crystal  space group  system  method  remark  result  measured
tetragonal HfZr$_{4}$N$_{5}$  No. 87  neutral missing Zr atom (VZr), 30-atom cell, from the pure elements  MACE-MPA-0 (machine-learned potential)  -  defect formation energy 2.6 eV  -
TiO$_{2}$-B (001) surface  -  12.5 Å film  DFT (PBEsol)  -  ionization potential 7.0 eV  TiO2 (P42/mnm): ionisation energy 7.36 eV (single crystal, (001) face, photoelectron spectroscopy)
Cs3AuGe4  Pmmn  -  DFT (LDA)  -  energy of formation -0.4 eV per atom  -
L10 PdPt (101) surface  -  6.8 Å film  DFT (PBE)  -  density of states within about 0.2 eV of the Fermi level 2.194 states/eV per atom  -
trigonal CuFeSe$_{2}$ (11$\bar{2}$0) surface  No. 156  3.9 Å film  DFT (PBE)  doubtful  density of states within about 0.2 eV of the Fermi level 0.817 states/eV per atom  -
MnBi2Te4  -  Ge substituting for Mn in a sheet, 1 in 4  DFT (LDA)  -  ionization potential 5.0 eV  -
AgTlSe2  R3m  (11-20) surface, 6.5 Å film  DFT (PBEsol)  -  surface energy 0.3 J/m²  -
rhombohedral InGaSSe  No. 160  -  DFT (LDA)  -  lowest optical phonon at the zone centre (negative if imaginary) 51.27 cm⁻¹  -
Ge3Si  P3m1  neutral Ge vacancy (site 6 of 6), 32-atom cell, Ge-rich  DFT (r2SCAN)  doubtful: it includes the strain energy of another functional's geometry  defect formation energy 2.9 eV  -
vacancy-ordered double perovskite Cs$_{2}$SnCl$_{6}$ (111) surface  No. 225  12.4 Å film  DFT (r2SCAN)  -  computed smallest direct gap 3.359 eV  bulk Cs2SnCl6 (Fm-3m): optical gap 4.66 eV (diffuse reflectance)
tetragonal In$_{2}$PSb  No. 115  As atom occupying a Sb lattice site (AsSb), 1 in 8  PET-OMAD-S+D3(BJ) (machine-learned potential)  -  substitution energy -0.4 eV  -
monoclinic HfZrS$_{4}$  No. 12  -  PBE+D3(BJ)  -  hole mass (harmonic mean over directions) 0.642 m_e  -
hexagonal TiAl (11$\bar{2}$0) surface  No. 187  5.7 Å film  DFT (r2SCAN)  -  density of states within about 0.2 eV of the Fermi level 0.511 states/eV per atom  -
orthorhombic Li$_{2}$TaNbO$_{6}$ (010) surface  No. 38  13.1 Å film  DFT (LDA)  -  ionization potential 8.0 eV  -
orthorhombic Ga$_{4}$Sb$_{3}$Bi  No. 25  -  PET-MAD-S 1.6 (machine-learned potential)  -  energy of formation -0.2 eV per atom  -
SnGe2Se3  P3m1  (11-20) surface, 4.0 Å film  DFT (PBEsol)  -  mean distance to the nearest neighbour 2.596 Å; distance between the film's outermost nuclei 2.239 Å; shortest distance between two atoms 2.563 Å  -
tetragonal SnSiO$_{4}$  No. 113  -  HSE06@PBE  -  computed smallest direct gap 3.585 eV  -
monoclinic BaPSe$_{3}$ (010) surface  No. 14  8.1 Å film  hybrid DFT (HSE06)  doubtful: the step to a band edge, which was taken from another method's bands, may not hold here  electron affinity 4.3 eV  -
trigonal HfZrN$_{2}$  No. 164  neutral missing N atom (VN) (next to 3 Hf and 3 Zr), 32-atom cell  DFT (r2SCAN)  -  density of states within about 0.4 eV of the Fermi level 0.295 states/eV per atom  -
CaC2-type BaO$_{2}$ (001) surface  -  13.8 Å film  DFT (PBE)  -  computed smallest direct gap 2.426 eV  -
rhombohedral Al$_{7}$PAs$_{6}$  No. 160  -  DFT (PBE)  -  computed widest gap near the Fermi level 1.440 eV; computed gap between filled and empty levels 1.440 eV  -
orthorhombic WMoSe$_{4}$  No. 51  2D slab, 1 layer  vdW-DF-cx  -  electron affinity 3.8 eV  -
PdAu  R-3m  -  SCAN  doubtful  density of states within about 0.4 eV of the Fermi level 0.629 states/eV per atom  -
FeB-type HfSi (001) surface  No. 62  7.8 Å film  WC  doubtful: it includes the strain energy of another functional's geometry  surface energy 2.6 J/m²  -